[PET-OMat-S (machine-learned potential)] HfZrPd2Sn2 (P-4m2, tetragonal), 1 + 1 superlattice: enthalpy of formation = -0.76 eV/atom
[revTPSS] PdFe2 (I4/mmm) (remark: doubtful: it includes the strain energy of another functional's geometry): enthalpy of formation = 0.04 eV/atom
[MACE-MPA-0 (machine-learned potential)] CuNbO3 (R-3c, rhombohedral): enthalpy of formation = -1.95 eV/atom
[SevenNet-l3i5+D3(BJ) (machine-learned potential)] scandium tantalate (ScTaO4) (Cmmm, orthorhombic): enthalpy of formation = -3.19 eV/atom
[BLYP+D3(BJ)] InAlAsBi (Pmm2): enthalpy of formation = -0.14 eV/atom
[PET-OMAD-S (machine-learned potential)] TaNbTiCN2 (P1, triclinic), 2 + 2 superlattice: enthalpy of formation = -1.02 eV/atom
[GGA-PBE] SnSiO4 (Pmn21) (remark: doubtful: it includes the strain energy of another functional's geometry): enthalpy of formation = -1.95 eV/atom
[GGA-PBE] Hf4H7O (P-43m, cubic): enthalpy of formation = -0.80 eV/atom
[PBE+D3] InGaAl4P2As4 (Pmm2, orthorhombic), 1 + 1 superlattice (remark: doubtful: it includes the strain energy of another functional's geometry): enthalpy of formation = -0.45 eV/atom
[PET-OMat-S (machine-learned potential)] PbSiC2 (P63mc): enthalpy of formation = 0.85 eV/atom
[GGA-PBEsol] Ge2SnSiO8 (P1), 2 + 2 superlattice: enthalpy of formation = -1.84 eV/atom
[GGA-PBEsol] YAl2SiGe (P-3m1), 2 + 2 superlattice: enthalpy of formation = -0.43 eV/atom
[GGA-PBEsol] Y3SiGeF (P-4m2, tetragonal), 2 + 2 superlattice: enthalpy of formation = -1.22 eV/atom
[WC] Ru2RhNiAl4 (Pmm2) (remark: doubtful: it includes the strain energy of another functional's geometry): enthalpy of formation = -0.79 eV/atom
[DFT-LDA] tungsten disulfide (WS2), 2D form: enthalpy of formation = -1.01 eV/atom
[GGA-PBE] TaAsP (P2/m, monoclinic), 1 + 1 superlattice: enthalpy of formation = -0.56 eV/atom
[SevenNet-l3i5 (machine-learned potential)] RbAu3PI (P3m1): enthalpy of formation = -0.36 eV/atom
[PBE+D3(BJ)] Zn2PI (P3m1, trigonal): enthalpy of formation = -0.35 eV/atom
[GGA-PBEsol] Pt2CuAl (P4/mmm, tetragonal) (remark: doubtful: it includes the strain energy of another functional's geometry): enthalpy of formation = -0.69 eV/atom
[r²SCAN] ZrNbCN (R3m, rhombohedral) (remark: doubtful: it includes the strain energy of another functional's geometry): enthalpy of formation = -1.22 eV/atom
[GGA-PBEsol] YAl2N3 (P-3m1, trigonal): enthalpy of formation = -1.33 eV/atom
[PET-OMAD-S (machine-learned potential)] AlGaB2P4 (P3m1, trigonal), 1 + 1 superlattice: enthalpy of formation = -0.19 eV/atom
[AM05] InAlO3 (P63/mmc) (remark: doubtful: it includes the strain energy of another functional's geometry): enthalpy of formation = -2.25 eV/atom
[GGA-PBE] tantalum disulfide (TaS2), 2D form (remark: doubtful: it includes the strain energy of another functional's geometry): enthalpy of formation = -1.06 eV/atom
[DFT-LDA] Sn4SSeTe2 (Pm, monoclinic): enthalpy of formation = -0.30 eV/atom
[r²SCAN] HfCo2 (Fd-3m, cubic): enthalpy of formation = -0.21 eV/atom; vs observed: formation enthalpy -118 kJ/mol (by direct synthesis calorimetry)
[r²SCAN+D3(BJ)] Ga3PAsSb (Imm2, orthorhombic) (remark: doubtful: it includes the strain energy of another functional's geometry): enthalpy of formation = -0.34 eV/atom
[SevenNet-l3i5 (machine-learned potential)] Zn4S2TeSe (P-4m2, tetragonal), 3 + 3 superlattice: enthalpy of formation = -0.67 eV/atom
[rSCAN] Cu2ClBr (Pmc21, orthorhombic) (remark: doubtful: it includes the strain energy of another functional's geometry): enthalpy of formation = -0.48 eV/atom
[PET-OMat-S+D3(BJ) (machine-learned potential)] SbAsS2I2 (P21/m, monoclinic), 2 + 2 superlattice: enthalpy of formation = -0.45 eV/atom
[DFT-LDA] CrPI, 2D form: enthalpy of formation = 0.11 eV/atom
[GGA-PBEsol] ZrTi2VGe4 (Pmmm, orthorhombic): enthalpy of formation = -0.45 eV/atom